Q: What does rev-vdW-DF2 give for CdSe (P6$_3$/mmc, no. 194) (C2/m before relaxation)?
A: The formation energy is -0.46 eV per atom.
Experimentally, CdSe (P63mc) has a formation enthalpy of -143 kJ/mol (298 K, experimental value quoted from handbooks).